## Mg2ScGa3O8 [Cm]
MACE-MPA-0+D3(BJ) (machine-learned potential) results
lowest q = 0 optical phonon frequency ν_opt (minus sign if imaginary): 98.61 cm-1

## In3Au5O4 [C2/m]
PBEsol results
crystallographic density Dx: 10.12 g/cc
average nearest-neighbor distance: 2.120 Å
cell length a: 10.68 Å
length of lattice vector b: 6.257 Å
cell length c: 8.090 Å
lattice parameter β (conventional cell): 122.3 °

## B4AlP4As [Imm2]
PBE+D3(BJ) results
DOS within ~0.2 eV of EF: 0.126 states/eV per atom

## Sc2InAlN4 [I-4m2], biaxial ε∥ = +1.6%, (100) plane
PBEsol results
lowest q = 0 optical phonon frequency ν_opt (minus sign if imaginary): -177.3 cm-1
mean electronic dielectric constant ε∞: 8.718
isotropically averaged refractive index n(λ → ∞): 2.953

## LiAsO2 [P4mm]
PBE+D3(BJ) results
cell volume per atom: 11.8 Å^3/atom

## VRu2IrO8 [Imm2], at 10 GPa
r2SCAN results
cell volume per atom: 10.0 Å^3/atom

## MgCdSn2Se4 [Cmmm], ε_[001] = +1.6%, uniaxial
PBE results
cell volume per atom: 25.3 Å^3/atom

## Cs5RbBr6 [P2/m]
HSE06+D3(BJ) results
calculated band-gap energy: 5.35 eV

## anti-NiAs-type NbN
r2SCAN results
cell volume per atom: 10.6 Å^3/atom
observed: volume 10.55 Å³/atom (diffraction)

## Re [P6_3/mmc], ε_[0001] = +1%, uniaxial
r2SCAN results
DOS within ~0.2 eV of EF: 0.667 states/eV per atom
average electron speed at the Fermi level: 5.715 10⁵ m/s
total energy per atom referenced to zero strain: 2.771 meV per atom
uniaxial stress (+ tensile, − compressive): 5.928 GPa

## Li2TaNbO6 [R3], +3.38% shear strain between [11-20] and [0001]
r2SCAN results
calculated band-gap energy: 3.91 eV

## KH [Fm-3m]
PBEsol results
mean electronic dielectric constant ε∞: 2.853
isotropically averaged refractive index n(λ → ∞): 1.689
extraordinary minus ordinary refractive index: 0.000
observed: refractive index 1.453 (at 589 nm, 298 K)

## Li2VNbO6 [R3]
PBE results
remark: doubtful
mh* (harmonic average over directions): 3.034 m_e

## rock-salt AlP [Fm-3m]
PBEsol+D3 results
DOS within ~0.2 eV of EF: 0.321 states/eV per atom
average electron speed at the Fermi level: 6.685 10⁵ m/s

## Rb6AuCuO2 [P-6m2], biaxial ε∥ = +1.2%, (0001) plane
PBEsol results
relative change in the (0001) interplanar spacing: -0.122 %

## LaCdGa [P-6m2]
rSCAN results
DOS within ~0.2 eV of EF: 0.765 states/eV per atom
average electron speed at the Fermi level: 4.018 10⁵ m/s

## Hf3Zr5N8 [P-6m2], P-6m2 order with 12% unlike pairs
PBEsol results
DOS within ~0.4 eV of EF: 0.258 states/eV per atom

## ordered BiTe0.5Se0.5 [R-3m]
PBE results
DOS within ~0.2 eV of EF: 0.523 states/eV per atom

## ordered Si0.5Ge0.5 [Ama2]
GW (G0W0@PBE) results
calculated band-gap energy: 0.83 eV
observed: Si0.5Ge0.5 (alloy, amorphous): optical gap 1.45 eV (film, hydrogenated a-Si,Ge:H, about 50 at.% Ge, glow discharge, Tauc plot)

## SnGe2O6 [C222], keeping the SnSi2O6 lattice
PBE results
remark: doubtful
mh* (harmonic average over directions): 3.330 m_e

## SnSi3C2Ge2 [Cmm2]
PBE results
DOS within ~0.2 eV of EF: 0.225 states/eV per atom

## LiCaP [P-62m], biaxial ε∥ = -1%, (0001) plane
rSCAN results
effective mass of electrons: 0.38 m_e

## ScInAlGaN4 [Imma], biaxial ε∥ = +0.8%, (010) plane
PBEsol results
remark: doubtful
mh* (harmonic average over directions): 0.572 m_e

## WMoS3Te [P3m1], -4.5% biaxial strain in the (0001) plane
PBE+D3(BJ) results
cell volume per atom: 17.4 Å^3/atom

## ordered Ga1.5In0.5O3 [Cm], 4 GPa
PBE results
effective mass of electrons: 0.20 m_e

## ordered Ca0.5Sr0.5F2 [R-3m]
PET-MAD-S 1.6 (machine-learned potential) results
remark: without LO-TO splitting
highest phonon wavenumber at q = 0 (without LO–TO splitting): 321 cm-1

## PtCu2Al [C2/m], +1% uniaxial strain along [100]
PBE results
cell volume per atom: 13.6 Å^3/atom

## LiLaHfTiO6 [F-43m]
PBE results
remark: doubtful
mh* (harmonic average over directions): 1.473 m_e

## ordered Ta0.5Nb0.5C [P-6]
PET-MAD-S 1.6 (machine-learned potential) results
cell volume per atom: 12.2 Å^3/atom

## IrAl3 [Pm-3m]
PBEsol results
vt (polycrystal): 2.885 km/s
Debye temperature derived from elastic moduli: 397.3 K

## Tl2CdGeTe4 [I-42m], +2% [001] uniaxial strain, lateral dimensions fixed
PBE results
total energy per atom referenced to zero strain: 1.956 meV per atom
uniaxial stress (+ tensile, − compressive): 0.916 GPa

## BaSrTi2O6 [I4mm], -2% uniaxial strain along [100]
rigid-ion Morse (force field) results
remark: doubtful
cell volume per atom: 12.3 Å^3/atom